Calculated properties

HISS predicts that WMoRuCo5 (Amm2) has a density of states N(E) averaged over approximately EF ± 0.4 eV of 0.382 states/eV per atom.
DFT (r2SCAN) predicts that Zn3Cu3S5Se (P1) has a density of states N(E) averaged over approximately EF ± 0.4 eV of 0.565 states/eV per atom.
vdW-DF2 gives Co1 Fe1 Mn14 (No. 123) a density of states N(E) averaged over approximately EF ± 0.4 eV of 1.474 states/eV per atom, a spin polarization near the Fermi level of -1.03 % and a highest spin magnetic moment among all atomic sites of 0.566 μ_B.
vdW-DF3-opt1 predicts that Al6 Ni1 Ru5 (No. 65) has a density of states N(E) averaged over approximately EF ± 0.4 eV of 0.609 states/eV per atom.
DFT (r2SCAN) gives Ba2Cu2BiAs (P-6m2) (at 1 GPa) a density of states N(E) averaged over approximately EF ± 0.4 eV of 0.171 states/eV per atom.
DFT (r2SCAN) predicts that LaMnGe (Pmmn) (spins 90° spiral) has a density of states N(E) averaged over approximately EF ± 0.4 eV of 0.612 states/eV per atom and a highest spin magnetic moment among all atomic sites of 3.894 μ_B. Measurements on LaMnGe (P4/nmm) find an ordered moment of 3.58 μB (for Mn, 2 K, neutron powder diffraction).
DFT (r2SCAN) gives Hf2RuPt (Pmmm) a density of states N(E) averaged over approximately EF ± 0.4 eV of 0.711 states/eV per atom.
DFT-LDA gives S8 Sn3 Ta1 (No. 164) a density of states N(E) averaged over approximately EF ± 0.4 eV of 0.189 states/eV per atom.
DFT (PBEsol) gives Ag1 Al5 Ir1 Y1 (No. 12) a density of states N(E) averaged over approximately EF ± 0.4 eV of 0.344 states/eV per atom.
DFT (r2SCAN) gives Al2 Fe8 Si1 (No. 12) (moments aligned ferromagnetically) a density of states N(E) averaged over approximately EF ± 0.4 eV of 0.641 states/eV per atom, a spin polarization near the Fermi level of -34.92 % and a highest spin magnetic moment among all atomic sites of 2.477 μ_B.
EV93 gives Hf3Ru4Ge4 (Immm) a density of states N(E) averaged over approximately EF ± 0.4 eV of 0.643 states/eV per atom.
HSE06+D3(BJ) gives Mo3 S1 Se7 Ta1 (No. 6) a density of states N(E) averaged over approximately EF ± 0.4 eV of 0.213 states/eV per atom.
DFT (r2SCAN) gives Al7 Ca1 Mg1 Sr1 (No. 115) (under an applied pressure of 8 GPa) a density of states N(E) averaged over approximately EF ± 0.4 eV of 0.216 states/eV per atom.
WC gives pyrochlore Lu2V2O7 (NSP calculation) a density of states N(E) averaged over approximately EF ± 0.4 eV of 0.874 states/eV per atom.
DFT (r2SCAN) gives Ge1 O8 Si2 W1 (No. 143) a density of states N(E) averaged over approximately EF ± 0.4 eV of 0.440 states/eV per atom.
DFT (PBEsol) predicts that Ag2 As1 Mn2 S6 (No. 12) (ferromagnetic (100) planes stacked antiferromagnetically) has a density of states N(E) averaged over approximately EF ± 0.4 eV of 0.500 states/eV per atom, a highest spin magnetic moment among all atomic sites of 1.990 μ_B and an E − EFM (FM-initialized reference) of -26.73 meV per Mn atom.
r²SCAN+rVV10 gives C4N5S3 (P-1) (at 3 GPa) a density of states N(E) averaged over approximately EF ± 0.4 eV of 0.149 states/eV per atom.
vdW-DF-cx gives Al8 Co1 Mo2 Pt1 (No. 146) ((10-10) in-plane biaxial strain of -3%) a density of states N(E) averaged over approximately EF ± 0.4 eV of 0.380 states/eV per atom.
DFT (r2SCAN) predicts that La3 Sb5 Ti1 (No. 193) (uniaxial strain ∥ [11-20]: -1%) (remark: doubtful) has a density of states N(E) averaged over approximately EF ± 0.4 eV of 0.379 states/eV per atom.
HISS predicts that Co3 Cu6 Ti1 Zr2 (No. 69) (+1.6% biaxial strain in (001), no Poisson relaxation) has a density of states N(E) averaged over approximately EF ± 0.4 eV of 0.257 states/eV per atom.
rev-vdW-DF2 gives Sn5S2Se4Te4 (P3m1) a density of states N(E) averaged over approximately EF ± 0.4 eV of 0.380 states/eV per atom.
BLYP predicts that Al1 Cr4 N3 (No. 194) has a density of states N(E) averaged over approximately EF ± 0.4 eV of 0.718 states/eV per atom, a spin polarization near the Fermi level of 51.99 % and a highest spin magnetic moment among all atomic sites of 2.469 μ_B.
DFT (r2SCAN) gives Al5 Ru6 Sn1 (No. 65) (same cell size and shape as Ru6Al5Ge) a density of states N(E) averaged over approximately EF ± 0.4 eV of 0.632 states/eV per atom.
hybrid DFT (HSE06) gives Co1 Pt6 Rh2 Sc3 (No. 12) ((001) in-plane biaxial strain of -2.4%) a density of states N(E) averaged over approximately EF ± 0.4 eV of 0.402 states/eV per atom, a spin polarization near the Fermi level of 3.04 %, a highest spin magnetic moment among all atomic sites of 2.464 μ_B, an E(ε) − E(0) of 25.26 meV atom⁻¹ and an average in-plane stress (σxx + σyy)/2 (tensile > 0) of -11.76 GPa.
LDA (VWN) gives Cr1 Rh2 S4 (No. 227) a density of states N(E) averaged over approximately EF ± 0.4 eV of 0.645 states/eV per atom and a highest spin magnetic moment among all atomic sites of 2.837 μ_B.
r²SCAN+D3(BJ) gives Mo3 S7 Te1 Ti1 (No. 6) a density of states N(E) averaged over approximately EF ± 0.4 eV of 0.329 states/eV per atom.
HSEsol predicts that Ba2 O9 Pb1 Sc1 Ti2 (No. 164) has a density of states N(E) averaged over approximately EF ± 0.4 eV of 0.434 states/eV per atom.
hybrid DFT (HSE06) predicts that plutonium dodecaboride (No. 225) (uniaxial strain ∥ [001]: +2%) has a density of states N(E) averaged over approximately EF ± 0.4 eV of 0.104 states/eV per atom, a spin polarization near the Fermi level of 15.35 % and a highest spin magnetic moment among all atomic sites of 4.303 μ_B.
DFT (r2SCAN) gives F5 Sn1 V1 (No. 71) (NSP calculation) a density of states N(E) averaged over approximately EF ± 0.4 eV of 0.935 states/eV per atom.
hybrid DFT (HSE06) predicts that Cu2 Ge1 Hg1 Te4 (No. 39) has a density of states N(E) averaged over approximately EF ± 0.4 eV of 0.159 states/eV per atom.
DFT (PBEsol) gives CrRh (Amm2) a density of states N(E) averaged over approximately EF ± 0.4 eV of 0.961 states/eV per atom, a Hill shear modulus of 116.4 GPa, an aggregate Young's modulus Y (VRH) of 307.1 GPa, a νH of 0.319, a speed of sound (longitudinal, polycrystalline) of 6.521 km s⁻¹ and a transverse acoustic velocity vT in polycrystalline form of 3.360 km s⁻¹.
TM predicts that Ag6 Al1 Ga1 Mg8 (No. 139) has a density of states N(E) averaged over approximately EF ± 0.4 eV of 0.300 states/eV per atom.